Computed values

Within MACE-MPA-0 (machine-learned potential), Ag₃Cu₂NiSn₂ intermetallic [Pmm2, No. 25] is found to have a formation energy from the elements of 0.05 eV per atom. In experiments on MoO3 (orthorhombic MoO3 type, Pnma), the formation enthalpy is -180.3 kcal/mol (298 K). MoO₃-II was studied in rev-vdW-DF2, where its formation energy from the elements equals -2.08 eV per atom. Within PET-OMat-S (machine-learned potential), Au₄Al₅Zn₃ intermetallic [P4̄2m, No. 111] is found to have a formation energy from the elements of -0.32 eV per atom. Within GGA-PBEsol, NbWO₄ (niobium tungsten oxide) [Cmmm, No. 65] is found to have a formation energy from the elements of -2.29 eV per atom. ScInN₂ (scandium indium nitride) [P3m1, No. 156] was studied in r2SCAN meta-GGA, where its formation energy from the elements equals -1.02 eV per atom. Within r2SCAN+rVV10, SnPtS₂Se₂ [C2/m, No. 12] (remark: doubtful: it includes the strain energy of another functional's geometry) is found to have a formation energy from the elements of -0.52 eV per atom. Within PET-OMat-S (machine-learned potential), Y₂Pd₂SiTe [R3m, No. 160] is found to have a formation energy from the elements of -0.97 eV per atom. InHfZr₃AlN₂ [P3m1, No. 156] was studied in SevenNet-0 (machine-learned potential), where its formation energy from the elements equals -1.10 eV per atom. Within GGA-PBE, CoMo intermetallic [P6̄m2, No. 187] is found to have a formation energy from the elements of 0.20 eV per atom. low-temperature monoclinic BaBiO₃ [P2₁/c, No. 14] was studied in MS2 (remark: doubtful: it includes the strain energy of another functional's geometry), where its formation energy from the elements equals -2.01 eV per atom. Within r2SCAN meta-GGA, chalcopyrite AgAlS2 [I-42d] (remark: doubtful: it includes the strain energy of another functional's geometry) is found to have a formation energy from the elements of -0.92 eV per atom. In₄Ga₃P₆As [Cm, No. 8] was studied in PBE+D3(BJ) (remark: doubtful: it includes the strain energy of another functional's geometry), where its formation energy from the elements equals -0.29 eV per atom. In experiments on Si3N4 (P31c), the formation enthalpy is -850.9 kJ/mol, or -1.26 eV/atom (α). Within PBE+D3, α-Si₃N₄ (remark: doubtful: it includes the strain energy of another functional's geometry) is found to have a formation energy from the elements of -1.25 eV per atom. Within DFT-LDA, In₂GaNAs₂ [Imm2, No. 44] is found to have a formation energy from the elements of -0.17 eV per atom. Within GGA-PBE, BaAl₂SnO₆ (barium aluminum tin oxide) [R32, No. 155] (remark: doubtful: it includes the strain energy of another functional's geometry) is found to have a formation energy from the elements of -2.25 eV per atom. Within GGA-PBE, CoRh intermetallic [P6̄m2, No. 187] is found to have a formation energy from the elements of 0.05 eV per atom. Within DFT-LDA, SrAl₂ZrO₆ (strontium aluminum zirconium oxide) [R32, No. 155] is found to have a formation energy from the elements of -3.47 eV per atom. CuFeBr4 [Cmmm] was studied in rSCAN (remark: doubtful: it includes the strain energy of another functional's geometry), where its formation energy from the elements equals -0.66 eV per atom. HfV₃O₈ (hafnium vanadium oxide) [Pmm2, No. 25] was studied in GGA-PBE, where its formation energy from the elements equals -2.55 eV per atom. Within PET-OMat-S (machine-learned potential), YAg₂B₂C [I4/mmm, No. 139] is found to have a formation energy from the elements of -0.06 eV per atom. SiNb₃C₂N₂ [P6̄m2, No. 187] was studied in MACE-MPA-0 (machine-learned potential), where its formation energy from the elements equals -0.36 eV per atom. Within GGA-PBE, Na3AgH4O4 [Cm] (remark: doubtful: it includes the strain energy of another functional's geometry) is found to have a formation energy from the elements of -1.06 eV per atom. TiMoSi₄ (titanium molybdenum silicide) [Amm2, No. 38] was studied in RPBE (remark: doubtful: it includes the strain energy of another functional's geometry), where its formation energy from the elements equals -0.29 eV per atom. Within PBEsol+D3(BJ), SrGaSn [P63/mmc] (remark: doubtful: it includes the strain energy of another functional's geometry) is found to have a formation energy from the elements of -0.62 eV per atom. Ga₂SeS [P6̄m2, No. 187] was studied in PET-OMat-S+D3(BJ) (machine-learned potential), where its formation energy from the elements equals -0.63 eV per atom. Within BLYP, Li₃CrS₄ (lithium chromium sulfide) [P4̄3m, No. 215] is found to have a formation energy from the elements of -1.14 eV per atom. Ba₂RuSnO₆ (barium ruthenium tin oxide) [Fm3̄m, No. 225] was studied in r2SCAN meta-GGA (remark: doubtful: it includes the strain energy of another functional's geometry), where its formation energy from the elements equals -2.23 eV per atom. Within WC, AuCu3-type YTl3 [Pm-3m] is found to have a formation energy from the elements of -0.34 eV per atom. NbAg [P4/mmm] was studied in PET-OMAD-S (machine-learned potential), where its formation energy from the elements equals 0.23 eV per atom. As measured, Ti3Al (P63/mmc) has a formation enthalpy of -100 kJ/mol. Within rev-vdW-DF2, Ti3Al [P63/mmc] (remark: doubtful: it includes the strain energy of another functional's geometry) is found to have a formation energy from the elements of -0.29 eV per atom. Ga₄PAs₂Sb [Cm, No. 8] was studied in GGA-PBEsol, where its formation energy from the elements equals -0.25 eV per atom. K4Na2Ni2O5 [P42/mnm] was studied in PBE+U, where its formation energy from the elements equals -1.31 eV per atom.